Formula & Symmetry & System & Theory & Remark & Result & lab value \\
\hline
2H-CuInO₂ & - & - & PBE & - & mass density 6.138 g/cc; avg. NN distance rNN 1.938 angstrom; a-axis length 3.360 angstrom; unit-cell parameter c 11.64 angstrom; In-site bond length averaged over the 6 nearest neighbours 2.213 angstrom & - \\
monoclinic MoFeB₈ & C2/m & - & PBE & - & mass density 4.968 g/cc; avg. NN distance rNN 1.808 angstrom; a-axis length 7.361 angstrom; cell parameter along the b axis 3.006 angstrom; unit-cell parameter c 7.277 angstrom; interaxial angle β in the conventional cell 98.43 deg & - \\
orthorhombic Hg₄Te₃S & Cmmm & - & PBE & - & mass density 8.716 g/cc; avg. NN distance rNN 2.883 angstrom; a-axis length 7.599 angstrom; cell parameter along the b axis 9.314 angstrom; unit-cell parameter c 13.11 angstrom; mean radius of the first coordination shell around the mercury site 3.052 angstrom & - \\
hexagonal AuAgNi₂In₂ & P6̄m2 & - & PBE & - & mass density 10.53 g/cc; avg. NN distance rNN 2.686 angstrom; a-axis length 4.594 angstrom; unit-cell parameter c 5.625 angstrom; Ni-site bond length averaged over the 14 nearest neighbours 2.975 angstrom & - \\
tetragonal FeCo₂Ni & P4/mmm & - & PBE & - & mass density 8.707 g/cc; avg. NN distance rNN 2.495 angstrom; a-axis length 3.528 angstrom; unit-cell parameter c 3.560 angstrom; Co-site bond length averaged over the 12 nearest neighbours 2.502 angstrom & - \\
cubic BaZrO₃ & Pm3̄m & +1.5% biaxial strain parallel to (001) & PBE & - & mass density 5.910 g/cc; avg. NN distance rNN 2.302 angstrom; minimum distance from Ba to its nearest neighbors 3.006 angstrom; maximum first-shell Ba–neighbour separation r_max 3.040 angstrom; relative change in the (001) interplanar spacing -0.779 % & unstrained BaZrO3 (cubic, Pm-3m): density 6.26 g/cm³ (theoretical density) \\
A15 Nb₃Ge & - & -1% biaxial strain parallel to (110) & r2SCAN & - & mass density 8.655 g/cc; avg. NN distance rNN 2.620 angstrom; minimum distance from Nb to its nearest neighbors 2.538 angstrom; maximum first-shell Nb–neighbour separation r_max 3.189 angstrom; relative change in the (110) interplanar spacing 1.086 % & unstrained Nb3Ge (β-W type, Pm-3n): density 8.47 g/cm³ (X-ray density) \\
orthorhombic CuSb₂Au & Cmmm & - & LDA & - & mass density 10.29 g/cc; avg. NN distance rNN 2.741 angstrom; a-axis length 3.066 angstrom; cell parameter along the b axis 5.644 angstrom; unit-cell parameter c 9.402 angstrom; Cu-site bond length averaged over the 10 nearest neighbours 2.968 angstrom & - \\
orthorhombic CoSi₂ & Cmce & - & PBEsol & - & mass density 5.189 g/cc; avg. NN distance rNN 2.331 angstrom; a-axis length 10.33 angstrom; cell parameter along the b axis 5.341 angstrom; unit-cell parameter c 5.341 angstrom; mean radius of the first coordination shell around the silicon site 2.522 angstrom & CoSi2 (cubic, Fm-3m): density 4.95 g/cm³ \\
tetragonal Sr₂ZrTiO₆ & I4/m & - & PBEsol & - & mass density 5.351 g/cc; avg. NN distance rNN 2.100 angstrom; a-axis length 5.615 angstrom; unit-cell parameter c 8.078 angstrom; shortest interatomic distance involving Ti 1.962 angstrom & - \\
tetragonal TeO₂ & P4₂/mnm & - & PBEsol & - & mass density 6.141 g/cc; avg. NN distance rNN 2.156 angstrom; a-axis length 5.047 angstrom; unit-cell parameter c 3.389 angstrom; shortest interatomic distance involving Te 2.156 angstrom & a = 4.799, c = 3.778 Å (diffraction); TeO2 (paratellurite, P41212): density 6 g/cm³ (293 K) \\
wurtzite GaP & P63mc & - & PBE & - & mass density 4.007 g/cc; avg. NN distance rNN 2.381 angstrom; a-axis length 3.882 angstrom; unit-cell parameter c 6.396 angstrom; P-site bond length averaged over the 4 nearest neighbours 2.384 angstrom & GaP (P63mc): a = 3.842, c = 6.335 Å (nanostructure, synchrotron X-ray diffraction); GaP (sphalerite, F-43m): density 4.131 g/cm³ \\
tetragonal TaCu₂Al & P4mm & - & PBE & - & mass density 9.770 g/cc; avg. NN distance rNN 2.595 angstrom; a-axis length 2.851 angstrom; unit-cell parameter c 7.004 angstrom; Ta-site bond length averaged over the 14 nearest neighbours 2.916 angstrom & - \\
Au & - & -1.5% biaxial strain parallel to (001) & PBEsol & - & mass density 19.31 g/cc; avg. NN distance rNN 2.843 angstrom; minimum distance from Au to its nearest neighbors 2.843 angstrom; maximum first-shell Au–neighbour separation r_max 2.904 angstrom; relative change in the (001) interplanar spacing 2.677 % & unstrained Au (Fm-3m): density 19.3 g/cm³ (pure) \\
β′-AgZn & Pm3̄m & -0.75% biaxial strain parallel to (001) & r2SCAN & - & mass density 9.302 g/cc; avg. NN distance rNN 2.719 angstrom; minimum distance from Ag to its nearest neighbors 2.719 angstrom; maximum first-shell Ag–neighbour separation r_max 2.719 angstrom; relative change in the (001) interplanar spacing 0.978 % & - \\
cubic Na₃ZnYSe₄ & P4̄3m & - & PBE & - & mass density 3.493 g/cc; avg. NN distance rNN 2.719 angstrom; a-axis length 6.352 angstrom; Zn-site bond length averaged over the 4 nearest neighbours 2.694 angstrom & - \\
cubic ZrS₂ & Fm3̄m & - & PBEsol & - & mass density 4.354 g/cc; avg. NN distance rNN 2.680 angstrom; a-axis length 6.188 angstrom; shortest interatomic distance involving Zr 2.680 angstrom & ZrS2 (C6 (CdI2 type), P-3m1): density 3.87 g/cm³ (298 K) \\
hexagonal TaNbN₂ & P6̄ & - & PBEsol & - & mass density 11.16 g/cc; avg. NN distance rNN 2.080 angstrom; a-axis length 5.189 angstrom; unit-cell parameter c 5.780 angstrom; mean radius of the first coordination shell around the niobium site 2.102 angstrom & - \\
cubic MgFe₂O₄ & Fd3̄m & - & PBE & not the ground state & mass density 4.262 g/cc; avg. NN distance rNN 2.011 angstrom; a-axis length 8.542 angstrom; Fe-site bond length averaged over the 6 nearest neighbours 2.056 angstrom & density 4.52 g/cm³ (spinel, given as specific gravity), a = 8.389 Å (spinel) \\
rhombohedral Zr₂FePt₃ & R3̄m & - & PBEsol & - & mass density 13.93 g/cc; avg. NN distance rNN 2.677 angstrom; a-axis length 5.272 angstrom; unit-cell parameter c 12.24 angstrom; Zr-site bond length averaged over the 16 nearest neighbours 3.071 angstrom & - \\
hexagonal TaReS₂Te₂ & P6̄m2 & - & r²SCAN+D3(BJ) & - & mass density 8.990 g/cc; avg. NN distance rNN 2.584 angstrom; a-axis length 3.397 angstrom; unit-cell parameter c 12.69 angstrom; Re-site bond length averaged over the 6 nearest neighbours 2.685 angstrom & - \\
tetragonal Ag₂Te & I4/mmm & - & r2SCAN & - & mass density 7.614 g/cc; avg. NN distance rNN 2.899 angstrom; a-axis length 4.825 angstrom; unit-cell parameter c 6.433 angstrom; shortest interatomic distance involving Ag 2.899 angstrom & Ag2Te (hessite, P21/c): density 8.4 g/cm³ (calculated from X-ray cell) \\
monoclinic Ti₃SiO₈ & C2/m & - & PBEsol & - & mass density 4.273 g/cc; avg. NN distance rNN 1.851 angstrom; a-axis length 8.937 angstrom; cell parameter along the b axis 5.782 angstrom; unit-cell parameter c 4.507 angstrom; interaxial angle β in the conventional cell 90.15 deg & - \\
orthorhombic WTi₃O₈ & C222 & - & PBE & - & mass density 5.224 g/cc; avg. NN distance rNN 1.956 angstrom; a-axis length 5.471 angstrom; cell parameter along the b axis 9.667 angstrom; unit-cell parameter c 5.475 angstrom; W-site bond length averaged over the 6 nearest neighbours 1.963 angstrom & - \\